## HoIr (Pm-3m)
vdW-DF3-opt2 results
remark: 4f moments left out
spin moment of iridium: 0.00 μB

## corundum-type Rh2O3, structure from r2SCAN relaxation
an optimally tuned hybrid with spin-orbit coupling results
theoretical Eg^dir: 1.72 eV
experiment: Rh2O3 (III, Pbca): band gap = 1.2 eV

## AuIn2 (Fm-3m)
optB86b-vdW results
bulk modulus: 61 GPa

## TiNiSb (F-43m)
r2SCANh results
remark: in its own antiferromagnetic order
net magnetic moment μ: 0.00 μB/atom

## antifluorite Be2C
r2SCAN0 results
isotropic shear modulus: 255 GPa
isotropic modulus of elasticity E: 548 GPa
isotropic Poisson ratio ν: 0.0745
elastic stiffness c11: 632 GPa
elastic stiffness c12: 6.3 GPa
elastic stiffness c13: 6.3 GPa
experiment: Young's modulus = 314.4 GPa (CaF2 type), Poisson's ratio = 0.1

## KBO2 (R-3c)
RPBE results
mean atomic volume: 16.4 Å3/atom
experiment: volume = 14.37 Å³/atom (diffraction)

## Tm2S3 (Ia-3)
r2SCAN+D4 results
length of lattice vector a: 12.452 Å
experiment: a = 12.449 Å (θ, Mn2O3 type)

## ThO2 (Fm-3m)
HSE06+D3 results
mean atomic volume: 14.2 Å3/atom
experiment: volume = 14.57 Å³/atom (diffraction)

## X2-Y2SiO5
DFT (LDA) results
high-frequency dielectric constant: 3.59
experiment: electronic permittivity = 3.16 (greatest principal value, infrared generalized ellipsometry)

## MgTa2O6 (P4_2/mnm)
DFT (PBEsol) results
mean atomic volume: 11.4 Å3/atom
experiment: volume = 11.38 Å³/atom (diffraction)

## rock-salt NbC
rev-vdW-DF2 results
bulk modulus: 309 GPa
experiment: bulk modulus = 311 GPa (NaCl type)

## hexagonal YAlO3
B3LYP results
theoretical Eg^dir: 6.07 eV

## LiNiPO4 (Pnma)
r2SCANh results
theoretical E_gap: 4.81 eV
experiment: optical gap = 5.1 eV (powder, main absorption edge in diffuse reflectance)

## CaWO4 (I41/a)
DFT (r2SCAN) results
total (electronic + ionic) dielectric constant: 10.3
experiment: static permittivity = 10 (ceramic, microwave frequency)

## scheelite-type SrWO4
SCAN results
ΔEf: -2.88 eV/atom
experiment: formation enthalpy = -1639 kJ/mol (298 K, Barin's thermochemical tables)

## β-FeB
DFT (PBE) results
length of lattice vector a: 5.408 Å
unit-cell parameter b: 2.945 Å
lattice parameter c: 3.992 Å
experiment: a = 5.51, b = 2.95, c = 4.06 Å (powder, room-temperature XRD, on the paper's own axes)

## Na2W2O7 (Cmce)
hybrid DFT (HSE06) results
theoretical E_gap: 5.55 eV

## CsTa3O6(SeO3)2 (P-3m1)
r2SCAN+D4 results
ΔEf: -2.35 eV/atom

## IrAs3 (Im-3)
revTPSS results
elastic stiffness c33: 269 GPa
elastic stiffness c44: 83.2 GPa
elastic stiffness c66: 83.2 GPa

## zinc-blende CdTe, structure from r2SCAN with the rVV10 vdW correction
DD-r2SCANH with spin-orbit coupling results
theoretical Eg^dir: 1.59 eV
experiment: band gap = 1.5 eV (zinc blende)

## perovskite YFeO3
PBE+U results
mean atomic volume: 11.6 Å3/atom
experiment: volume = 11.19 Å³/atom (diffraction)

## distorted inverse spinel LiCuVO4
HSE06+D3 results
high-frequency dielectric constant: 4.23

## antifluorite Be2B
optB86b-vdW results
isotropic shear modulus: 113 GPa
isotropic modulus of elasticity E: 270 GPa
isotropic Poisson ratio ν: 0.193
elastic stiffness c11: 262 GPa
elastic stiffness c12: 89.0 GPa
elastic stiffness c13: 89.0 GPa
experiment: shear modulus = 123 GPa (ceramic, ultrasonic velocity)

## WOCl4 (I4)
revPBE results
remark: the highest polar mode's
ωTO(Γ): 1005 cm-1

## L12 PtCu3
DFT (r2SCAN) results
ΔEf: -0.16 eV/atom
experiment: formation enthalpy = -43.19 kJ/mol (powder, direct synthesis calorimetry)

## rutile-type FeF2
HSEsol results
theoretical Eg^dir: 3.68 eV

## YNiSi3 (Cmmm)
rev-vdW-DF2 results
longitudinal velocity of sound: 7.13 km s⁻¹
shear wave velocity: 4.30 km s⁻¹
θ_Debye: 557 K
experiment: Debye temperature = 466 K (orthorhombic Cmmm, single crystal, calorimetric, thermal relaxation calorimetry)

## Dy4GaSbS9 (Aea2)
DFT (PBE) results
length of lattice vector a: 13.539 Å
unit-cell parameter b: 13.876 Å
lattice parameter c: 14.196 Å
experiment: a = 13.476, b = 13.81, c = 14.011 Å (293 K, diffraction, on the paper's own axes)

## Ag2MoO4 (Fd-3m)
hybrid DFT (HSE06) results
ΔEf: -1.18 eV/atom
experiment: formation enthalpy = -840.6 kJ/mol (298.15 K)

## L12 YPd3 (Pm-3m)
BEEF-vdW results
net magnetic moment μ: 0.00 μB/atom

## NaCl-type NaBr, structure from r2SCAN with the rVV10 vdW correction
r2SCAN+rVV10 with independent particles and G0W0's gap results
high-frequency dielectric constant: 2.58
experiment: electronic permittivity = 2.6 (table mostly at 300 K)

## AuTeI (P2_1/c)
DFT (r2SCAN) results
theoretical E_gap: 1.12 eV
experiment: optical gap = 0.9 eV (approximate value, spectral reflectance)